Simulation summary

SiC (space group No. 38); HSE06 (remark: without LO-TO splitting); highest zone-center phonon 788 cm-1 [expt.: SiC (3-layer polytype, F-43m): highest zone-centre phonon 795 cm⁻¹ (Raman)]
Cd2NaCsAs2 (space group No. 164); r2SCANh; calculated band gap 0.81 eV
tetragonal perovskite TiBaO3; HISS+SOC; calculated smallest direct gap 4.438 eV [expt.: smallest direct gap 3.05 eV (298 K, optical absorption)]
AuAgK2Te2 (space group No. 187); r²SCAN; volume 31.6 Å³/atom
Ni2IrLa2 (space group No. 71); r2SCAN+rVV10; volume 19.4 Å³/atom
Ga3InPSb3 (space group No. 156); PET-OMat-S (machine-learned potential); bulk modulus 44 GPa
GaRh2Ta (space group No. 139); PBEsol (remark: without LO-TO splitting); highest zone-center phonon 221 cm-1
HfZnAg2Te4 (space group No. 82); r²SCAN; formation energy -0.44 eV/atom
CdInSbS (space group R3m); HSE06; calculated band gap 0.33 eV
BiMoBaO6 (space group No. 149); PBEsol; elastic constant C33 69.96 GPa; elastic constant C44 22.82 GPa; Poisson's ratio (Hill average) 0.354; longitudinal speed of sound in a polycrystal 4.175 km/s; transverse speed of sound in a polycrystal 1.987 km/s; elastic Debye temperature 261.9 K
VLi5O5 (space group No. 12), constrained to the Li5NbO5 lattice; rev-vdW-DF2; calculated smallest direct gap 1.725 eV
InCuNi2 (space group No. 47); PBEsol; energy relative to the I4/mmm structure 48.86 meV/atom; Poisson's ratio (Hill average) 0.353; longitudinal speed of sound in a polycrystal 4.950 km/s; transverse speed of sound in a polycrystal 2.362 km/s; elastic Debye temperature 338.0 K
Ca2PdGe (space group Amm2); PET-MAD-S 1.6 (machine-learned potential); lowest optical phonon at the zone centre (negative if imaginary) 90.61 cm⁻¹
Zn2Cd2BeTe5 (space group No. 44); PBEsol (remark: doubtful); static dielectric constant 11.3
PdMn2Ti3 (space group No. 123); r²SCAN; lowest optical phonon at the zone centre (negative if imaginary) 96.16 cm⁻¹
ordered Zn0.5Cd0.5I2 (space group No. 17); PET-MAD-S 1.6 (machine-learned potential); formation energy -0.87 eV/atom
CsH2As (space group No. 5); r²SCAN (remark: without LO-TO splitting); highest zone-center phonon 2051 cm-1
CdInSbSe (space group R3m); HSE06; calculated band gap 0.41 eV
CdHgZn2Se4 (space group P3m1); HSE06; lattice constant a 4.180 Å; lattice constant c 13.82 Å; density 6.032 g/cm³; mean distance to the nearest neighbour 2.538 Å; shortest distance from Cd to its first shell of neighbours 2.618 Å; longest distance from Cd to its first shell of neighbours 2.646 Å
GaInPSb (space group No. 156), -3% equibiaxial strain in (0001), other strain components zero; r²SCAN; density of states within about 0.2 eV of the Fermi level 0.156 states/eV per atom; mean Fermi velocity 3.720 10⁵ m/s; energy relative to the unstrained cell 20.87 meV/atom; mean in-plane stress, positive in tension -4.158 GPa
PoAlGaTe4 (space group No. 82); r²SCAN; formation energy -0.38 eV/atom
CdS (space group No. 160); r²SCAN (remark: without LO-TO splitting); highest zone-center phonon 296 cm-1 [expt.: CdS (F-43m): highest zone-centre phonon 246 cm⁻¹ (film, 4.1 nm, 100 K, in situ resonant Raman)]
Pt8Cu (space group I4/mmm); PET-OMat-S (machine-learned potential); bulk modulus 229 GPa
Cd5S2Se3 (space group R3m), -1% biaxial strain in the (0001) plane; HSE06; calculated smallest direct gap 1.516 eV; energy relative to the unstrained cell 1.609 meV/atom; mean in-plane stress, positive in tension -0.941 GPa
MnPt5 (space group Cmmm); PBEsol; volume 14.7 Å³/atom
Zr2CSn (space group No. 166); vdW-DF2; formation energy -0.67 eV/atom
AlZn2Au3 (space group No. 65), at 2.5 GPa; r²SCAN; volume 15.5 Å³/atom
CuPt-type In0.5Al0.5P, at 3 GPa; PET-OMat-S (machine-learned potential); volume 22.6 Å³/atom
KGeH3 (space group No. 160); PBEsol; density 2.408 g/cm³; mean distance to the nearest neighbour 1.902 Å; lattice constant a 6.278 Å; lattice constant c 6.953 Å; mean distance from the K site to its 12 nearest neighbours 3.098 Å
GaRhRuZr (space group No. 216), sheared by +3.38% between the [110] and [001] axes; SCAN; density of states within about 0.2 eV of the Fermi level 0.082 states/eV per atom
In4ScLuS8 (space group No. 12); PET-MAD-S 1.6 (machine-learned potential); volume 24.1 Å³/atom
Sn2Zn2SbP3 (space group No. 5); PBEsol; bulk modulus 65 GPa